Task: estimate the DFT-PBE result for ZrRb₄Se₄ [P4̄3m] (remark: doubtful).
Answer: conduction-band effective mass 0.46 m₀

Experimentally, Al2W (P6222) has a = 4.742, c = 6.606 Å (X-ray diffraction).
Task: estimate the DFT-r2SCAN result for CrSi2-type Al₂W.
Answer: density 8.665 g/cm3, average nearest-neighbor distance ⟨dNN⟩ 2.645 angstrom, unit cell dimension a 4.834 angstrom, cell parameter along the c axis 6.756 angstrom and Al-site bond length averaged over the 10 nearest neighbours 2.735 angstrom

Q: What does HSE03 give for Sr₂MgTeO₆ [P4/mmm] (at 2 GPa)?
A: The calculated min. direct gap is 0.587 eV.

Experimentally, unstrained MgO (Fm-3m) has a band gap of 7.8 eV (direct).
Task: estimate the DFT-PBEsol result for MgO [P4₂/mnm] (under uniaxial strain of -1% in the [001] direction).
Answer: calculated band gap 3.4 eV

Task: estimate the DFT-PBEsol result for SnGeSb₄Se₈ [Cm] (-1.5% (010) biaxial strain).
Answer: average volume per atom 26 Å3/atom

Q: What does optB86b-vdW give for NbTiN₂ [P4/mmm] (-0.8% (001) biaxial strain)?
A: The average volume per atom is 10 Å3/atom.

Q: What does rev-vdW-DF2 give for GeBi₃SbTe₇ [P3m1] (-3% (0001) biaxial strain)?
A: The calculated min. direct gap is 0.499 eV.

Measurements on unstrained SrKCO3F (P-6m2) find a volume of 16.07 Å³/atom (293 K, diffraction).
Q: What does DFT-PBE give for SrKCO₃F [P6̄m2] (under uniaxial strain of +0.75% in the [0001] direction)?
A: The average volume per atom is 17 Å3/atom.

In the lab, AlAs (zincblende, F-43m) shows an electron mass of 0.35 m_e (300 K).
Q: What does LAK give for SC16 AlAs?
A: The conduction-band effective mass is 0.11 m₀.

Q: What does PET-OMat-S (machine-learned potential) give for HfV3Si8 [Amm2] (+0.75% uniaxial strain along [001])?
A: The elastic strain energy is 0.392 meV per atom and the tension-positive uniaxial stress is 1.182 GPa.

Task: estimate the DFT (LDA) result for SnPbCl4 [P2/m].
Answer: conduction-band effective mass 0.52 m₀

Task: estimate the SevenNet-l3i5+D3(BJ) (machine-learned potential) result for ordered Na₀.₇₅Li₀.₂₅S [P3̄m1] (-2.4% (0001) biaxial strain).
Answer: elastic strain energy 5.703 meV per atom and ⟨σ∥⟩ (tension positive) -2.076 GPa

Task: estimate the LDA+U result for ordered MgS₀.₅Se₀.₅ [P3m1].
Answer: average volume per atom 24 Å3/atom

Q: What does DFT-PBE give for SnAg₂Sc₂ [P4/mbm]?
A: The density is 6.699 g/cm3, the average nearest-neighbor distance ⟨dNN⟩ is 2.846 angstrom, the unit cell dimension a is 7.632 angstrom, the cell parameter along the c axis is 3.612 angstrom and the Ag-site bond length averaged over the 9 nearest neighbours is 2.900 angstrom.

Q: What does DFT-PBE give for CdIBr [P4/nmm] (constrained to the PbIBr lattice) (remark: doubtful)?
A: The near-Fermi-level density of states (DOS, window half-width ≈ 0.2 eV) is 0.173 states/eV per atom.

Q: What does DFT-PBEsol give for W₂NbSiGe₅ [Cm]?
A: The density is 10.50 g/cm3, the average nearest-neighbor distance ⟨dNN⟩ is 2.671 angstrom, the unit cell dimension a is 12.45 angstrom, the cell length b is 4.672 angstrom, the cell parameter along the c axis is 4.729 angstrom and the interaxial angle β in the conventional cell is 101.6 deg.